Hf3Zr2 in C2/m; PET-OMat-S (machine-learned potential); volume: 22.8 Å³/atom
Pd; EAM (force field); volume: 14.7 Å³/atom [experiment: volume = 14.75 Å³/atom (diffraction)]
CsCl-type YIr; GGA-PBEsol; volume: 19.4 Å³/atom [experiment: volume = 19.65 Å³/atom (diffraction)]
Sr2PdO3 in Immm; CHGNet 0.3.0 (machine-learned potential); volume: 15.6 Å³/atom [experiment: volume = 15.05 Å³/atom (diffraction)]
NiAl2In in P2/m; PET-OMat-S (machine-learned potential); volume: 16.8 Å³/atom
Ga4Sc3AlO12 in P1; GGA-PBEsol; volume: 11.3 Å³/atom
Ga2Al4P3Sb3 in Pm; GGA-PBEsol; volume: 24.4 Å³/atom
rock-salt ZnS in Fm-3m; AM05; volume: 15.8 Å³/atom [experiment: ZnS (16-layer polytype, P63mc): volume = 19.78 Å³/atom (diffraction)]
NbSi2C3 in No. 36; MACE-MPA-0 (machine-learned potential); volume: 11.7 Å³/atom
CoNiSi2 in No. 26; GGA-PBE; volume: 11.9 Å³/atom
Nd2O2Te in No. 139; GGA-PBEsol; volume: 19.8 Å³/atom [experiment: volume = 20.75 Å³/atom (diffraction)]
NbN in No. 109; PET-OMat-S (machine-learned potential); volume: 11.1 Å³/atom [experiment: NbN (Fm-3m): volume = 10.57 Å³/atom (diffraction)]
HfZrTiSiO8 in No. 44; MACE-MPA-0 (machine-learned potential); volume: 11.1 Å³/atom
GaAlSb2 in Cm; PET-OMAD-S (machine-learned potential); volume: 28.8 Å³/atom
TaAsO in P21/c; r²SCAN; volume: 15.5 Å³/atom
SrCaCd4Sb4 in No. 164; PET-MAD-S 1.6 (machine-learned potential); volume: 29.8 Å³/atom
NaCrS2 in P-3m1; GGA-PBEsol; volume: 17.5 Å³/atom [experiment: NaCrS2 (R-3m): volume = 17.77 Å³/atom (300 K, diffraction)]
Ca6N2BiSb in No. 225; optB88-vdW; volume: 23.3 Å³/atom
In2Ga2SbP3 in No. 35; PBEsol+D3(BJ)-ATM; volume: 24.0 Å³/atom
Lu6AlGaO12 in No. 148; LDA; volume: 12.2 Å³/atom
Rh in Fm-3m; PET-OMat-S (machine-learned potential); volume: 14.0 Å³/atom [experiment: volume = 13.75 Å³/atom (diffraction)]
In3GaN4 in No. 8; PET-OMAD-S (machine-learned potential); volume: 14.4 Å³/atom
HfPtGe2 in No. 31; GGA-PBEsol; volume: 17.5 Å³/atom
Ni; GGA-PBEsol; volume: 10.4 Å³/atom [experiment: volume = 10.94 Å³/atom (diffraction)]
Sc3Ga2N5 in No. 139; PET-MAD-S 1.6 (machine-learned potential); volume: 10.6 Å³/atom
RuSi2 in No. 225; MACE-MPA-0 (machine-learned potential); volume: 15.3 Å³/atom
SnMgO2 in No. 39; LDA; volume: 13.0 Å³/atom
InAlGaN3 in No. 9; r2SCAN+D3(BJ); volume: 12.1 Å³/atom
KNaAlGaTe4 in No. 23; PET-OMAD-S+D3(BJ) (machine-learned potential); volume: 27.1 Å³/atom
Bi3YLu2O9 in No. 157; GGA-PBE; volume: 14.5 Å³/atom
HfZrSiGeO8 in I-4m2; SCAN; volume: 11.2 Å³/atom
In2Al8P5SbAs4 in No. 8; MACE-MPA-0 (machine-learned potential); volume: 23.5 Å³/atom